First-principles data

ReMn2CuSi5 (space group Imm2); DFT-r2SCAN; shear modulus 160 GPa; Young's modulus 389 GPa
beta-vanadium pentoxide (space group P2$_{1}$/m), temperature: 900, bands: hse06, carriers: electrons, doping: 19; AMSET without the carriers' screening of phonons (r2SCAN's bands fitted to HSE06's, with spin-orbit coupling); mobility of electrons at 900 K by AMSET 3 cm²/(V s); mobility of electrons at 900 K by AMSET along the second-best axis 3 cm²/(V s); share of polar phonons in the pure crystal's scattering of electrons at 900 K 99 %; rate at which polar phonons scatter electrons in the pure crystal at 900 K 429.7 per ps; mobility with 10¹⁹ electrons per cm³ at 900 K by AMSET 3 cm²/(V s); conductivity with 10¹⁹ electrons per cm³ at 900 K by AMSET 4 S/cm
Cu$_{6}$Cr$_{3}$RhMo$_{4}$O$_{24}$ (space group C2/c); DFT-r2SCAN; volume 10.4 Å³/atom
Y2Se3 (space group R-3c); r2SCAN+rVV10; shear modulus 23 GPa; Young's modulus 63 GPa
Ag2In2Te3Se (space group C2); DFT-r2SCAN; volume 32.5 Å³/atom
Bi$_{2}$CoMnO$_{6}$ (space group R3); r2SCAN+U; magnetic moment 0.60 μB/atom
Fe3Ge (space group Pm-3m), (211) surface; DFT-r2SCAN; work function 4.46 eV
MgAl$_{2}$S$_{4}$ (magnesium thioaluminate) (space group Fd-3m); r2SCAN+rVV10; formation energy -1.40 eV/atom
AlN (aluminum nitride) (space group F-43m), temperature: 300, grain: 20, mass of: Al, mass: 40.1; Boltzmann equation in the hybrid HSE06, with Al's mass set to 40.1; mean lattice thermal conductivity in grains of 20 nm at 300 K by the Boltzmann equation in HSE06, with one element's mass changed 31.43 W/(m K)
rhombohedral molybdenum disulfide, carriers: electrons; PBEsol, with the gap widened to HSE06's; electronic permittivity with the gap widened to HSE06's 11.0; static permittivity with the gap widened to HSE06's 11.1
SrBrF$_{3}$ (space group P-6m2); PBE0, of the electrons alone, at long wavelengths; birefringence 0.184; refractive index 1.516
V$_{5}$SiC$_{2}$ (space group I4/mcm); phonons alone in r2SCAN, at 300 K; mean free path of electrons at 300 K 6.6 nm; phonon-limited resistivity at 300 K 25.97 μΩ cm
Cu$_{2}$ZnP$_{8}$ (space group P2$_{1}$/c); DFT-r2SCAN; magnetic moment 0.00 μB/atom
LiZnP (space group F-43m); DFT-HSE06; calculated least direct gap 2.58 eV
Ta$_{13}$Nb$_{2}$ (space group P4$_{2}$/mnm), (100) surface plane; DFT-r2SCAN; surface energy 2.77 J/m2
PtCu$_{3}$Ga$_{4}$Al$_{4}$ (space group P-43m); DFT-r2SCAN; density 6.67 g/cm³; energy above competing phases 20 meV/atom; cohesive energy 3.92 eV/atom; states at Fermi level 0.27 per eV per atom
Be$_{2}$PdS$_{3}$ (space group P-4m2), temperature: 300; DFT-r2SCAN; lattice thermal conductivity in its best direction at 300 K by the Boltzmann equation in r2SCAN 60.56 W/(m K); mean lattice thermal conductivity with one isotope of each element at 300 K by the Boltzmann equation in r2SCAN 49.53 W/(m K); share of the heat-carrying phonons' scattering that is by four-phonon collisions at 300 K by the Boltzmann equation in r2SCAN 5.0 %; free path beyond which half of the heat is carried at 300 K by the Boltzmann equation in r2SCAN 106.6 nm; lattice thermal conductivity along a at 300 K by the Boltzmann equation in r2SCAN 60.56 W/(m K); lattice thermal conductivity along b at 300 K by the Boltzmann equation in r2SCAN 60.56 W/(m K)
half-Heusler HfIrSb, (111) surface plane; DFT-r2SCAN (remark: may be polar); surface energy 1.83 J/m2
RhPdAl$_{2}$ (space group Fm-3m), (221) surface plane; DFT-r2SCAN; work function 4.53 eV
CdIn (space group P4/mmm), (101) surface; r2SCAN+rVV10; work function 3.98 eV
Fe4RuSi5 (space group Pmma), (001) surface, no spin; DFT-PBEsol; surface energy 1.57 J/m2
PbDyBi3Si3O13 (space group P-3); DFT-r2SCAN; volume 13.7 Å³/atom
Rb$_{3}$P$_{6}$N$_{11}$ (space group P4$_{1}$32); DFT-PBEsol; bulk modulus 63 GPa
MoTeSe (space group Pbca); DFT-HSE06; calculated least direct gap 1.67 eV; density 6.56 g/cm³; energy above competing phases 11 meV/atom
CaSi (calcium monosilicide) (space group P2$_{1}$/c); a learned potential, on a structure that the potential relaxed and DFT didn't; volume by a learned potential, on a structure that it relaxed and DFT didn't 23.39 Å³ per atom; formation energy by a learned potential, on a structure that it relaxed and DFT didn't -0.460 eV per atom; energy above rivals by a learned potential, on a structure that it relaxed and DFT didn't 78 meV per atom [experiment: CaSi (Cmcm): volume 24.22 Å³/atom (diffraction), formation enthalpy -99.21 kJ/mol (powder, 298 K, Knudsen effusion mass spectrometry and microbalance)]
Hg$_{2}$GeTe$_{4}$ (space group I-4), temperature: 300; DFT-r2SCAN; lattice thermal conductivity along c at 300 K by the Boltzmann equation in r2SCAN 0.81 W/(m K) [experiment: thermal conductivity 1 W/(m K) (polycrystal, 323 K, less the electrons' part)]
Na4B5C5 (space group C2/m); DFT-r2SCAN; shear modulus 76 GPa; Young's modulus 191 GPa
LaMg$_{2}$NbN$_{4}$ (space group Pnma); DFT-r2SCAN; bulk modulus 101 GPa
YRh$_{2}$In (space group Fm-3m), (111) surface plane; DFT-r2SCAN; surface energy 1.70 J/m2
defect chalcopyrite cadmium gallium telluride; r2SCAN+rVV10; calculated least direct gap 1.65 eV
Sc2SnS5 (space group C2/m); DFT-r2SCAN; formation energy -1.52 eV/atom
Y$_{2}$NBrF (space group P-3m1); r2SCAN+D4; least plasma energy over polarisations 0.63 eV; ratio of the second-greatest to the greatest of the three principal plasma energies 1; share of sunlight that a flat surface absorbs 62 %